First-principles data

| compound | symmetry | case | functional | remark | result | expt. |
|---|---|---|---|---|---|---|
| Cu₆AgIr | P4/mmm | - | AM05 | - | calculated band gap 0.00 eV | - |
| ZrY₃N₄ | Cmmm | - | DFT (PBEsol) | - | electron-phonon coupling constant λ 0.320; electrons' mean free path at 300 K 12.92 nm | - |
| CdZrGeO5 | C2/c | - | DFT (r2SCAN) | - | lowest optical phonon at the zone centre (negative if imaginary) -65.51 cm⁻¹ | - |
| ordered Sc₀.₇₅Ga₀.₂₅N | Cmmm | - | DFT (r2SCAN) | - | shear modulus (Hill average) 139.2 GPa; Young's modulus (Hill average) 343.1 GPa; Poisson's ratio (Hill average) 0.232; longitudinal speed of sound in a polycrystal 9.011 km/s; transverse speed of sound in a polycrystal 5.324 km/s | - |
| ordered Ge₀.₁₂₅Si₀.₈₇₅ | Cm | -2.4% biaxial strain parallel to (001) | DFT (r2SCAN) | without LO-TO splitting | top optical phonon 532 cm⁻¹ | - |
| Zr₃C₂N | I4/mmm | - | DFT-LDA | - | density of states within about 0.2 eV of the Fermi level 0.226 states/eV per atom | - |
| Bi₄YLa₃ | Cmmm | - | hybrid DFT (HSE06) | without LO-TO splitting | top optical phonon 149 cm⁻¹ | - |
| InTlRb₂O₄ | P2/m | +2% biaxial strain in (010), no Poisson relaxation | r2SCAN+D3(BJ)-ATM | - | lowest optical phonon at the zone centre (negative if imaginary) 66.94 cm⁻¹; mean electronic relative permittivity 4.235; long-wavelength refractive index (mean over directions) 2.058 | - |
| V₂SrO₆ | C2/m | +0.8% biaxial strain parallel to (010) | DFT (r2SCAN) | - | lattice constant a 9.370 Å; lattice constant b 3.626 Å; lattice constant c 7.455 Å; density 3.968 g/cm³; mean distance to the nearest neighbour 1.802 Å; shortest distance from Sr to its first shell of neighbours 2.475 Å | - |
| Nb₂Pb₂O₇ | Cmc2₁ | - | SevenNet-0 (machine-learned potential) | without LO-TO splitting | top optical phonon 838 cm⁻¹ | - |
| SnGa₂Ni₂ | P-3m1 | -4.5% biaxial strain parallel to (0001) | hybrid DFT (HSE06) | - | density of states within about 0.2 eV of the Fermi level 0.213 states/eV per atom; energy relative to the unstrained cell 47.90 meV/atom; mean in-plane stress, positive in tension -10.73 GPa | - |
| Mg₃Se₂Te | Imm2 | - | AM05 | - | calculated smallest direct gap 2.103 eV | - |
| MgAg2SiTe4 | I-42m | -2% biaxial strain in the (100) plane | DFT (PBEsol) | without LO-TO splitting | top optical phonon 348 cm⁻¹ | - |
| Zn₃BeS₃Te | P3m1 | - | PET-MAD-S 1.6 (machine-learned potential) | - | bulk modulus 68 GPa | - |
| GeSe | P-1 | - | rVV10 | - | lattice constant a 4.318 Å; lattice constant b 5.178 Å; lattice constant c 6.225 Å; density 4.411 g/cm³; mean distance to the nearest neighbour 2.441 Å; mean distance from Ge to its 4 nearest neighbours 2.517 Å | GeSe (orthorhombic, Pnma): density = 5.52 g/cm³ |
| Ca2MgAsSb | Cmc21 | - | HISS+SOC | - | calculated band gap 1.79 eV | - |
| CuY₂Ca | P4/mmm | - | SevenNet-0 (machine-learned potential) | - | elastic constant C44 10.96 GPa; Poisson's ratio (Hill average) 0.364; longitudinal speed of sound in a polycrystal 3.648 km/s; transverse speed of sound in a polycrystal 1.685 km/s; elastic Debye temperature 185.2 K | - |
| Al₄V₂Y | I4/mmm | - | TPSS | - | density of states within about 0.2 eV of the Fermi level 0.586 states/eV per atom | - |
| MgZn2O3 | Imm2 | - | DFT (r2SCAN) | - | volume 11.8 Å³ per atom | - |
| ZnCrF6 | R-3 | +2.4% uniaxial strain along [0001], other dimensions held | DFT (PBEsol) | - | lowest optical phonon at the zone centre (negative if imaginary) 102.5 cm⁻¹ | - |
| TlRb₂CsCl₆ | R3 | - | SG4 | - | mean electron mass 1.10 electron masses | - |
| SeOF2 | P1 | at 1 GPa | r2SCAN+D3(BJ) | - | lowest optical phonon at the zone centre (negative if imaginary) 111.4 cm⁻¹ | - |
| Ti₂NbSiC₄ | P3m1 | - | DFT (r2SCAN) | - | lowest optical phonon at the zone centre (negative if imaginary) 84.23 cm⁻¹ | - |
| N | Immm | pressure: 1.5 GPa | HSE06+D3(BJ) | - | calculated smallest direct gap 9.273 eV | N2 (Pa-3): optical gap = 8.5 eV (film, 6 K, VUV absorption) |